{"compound": "YNi₂Ga₃", "space_group": "P6/mmm, no. 191", "method": "r2SCAN", "crystal density [g/cm^3]": 7.44, "E_hull (compound itself excluded from the hull) [meV/atom]": 10, "cohesive energy (E_coh) [eV per atom]": 4.25, "electronic density of states at the Fermi level N(E_F) [per eV per atom]": 0.38}
{"compound": "half-Heusler TiRhSb", "space_group": "F4̄3m, no. 216", "method": "r2SCANh", "formation energy per atom [eV per atom]": -1.1}
{"compound": "bismuthinite (Bi2S3)", "space_group": "Pnma", "measured": "formation enthalpy -143.1 kJ/mol (298 K, tabulated standard enthalpy of formation)", "method": "r2SCAN+rVV10", "formation energy per atom [eV per atom]": -0.5}
{"compound": "lautite (CuAsS)", "measured": "CuAsS (lautite, Pna21): density 4.818 g/cm³ (calculated from X-ray cell)", "method": "r2SCAN+rVV10", "crystal density [g/cm^3]": 4.97, "E_hull (compound itself excluded from the hull) [meV/atom]": -10, "cohesive energy (E_coh) [eV per atom]": 3.65, "electronic density of states at the Fermi level N(E_F) [per eV per atom]": 0.02}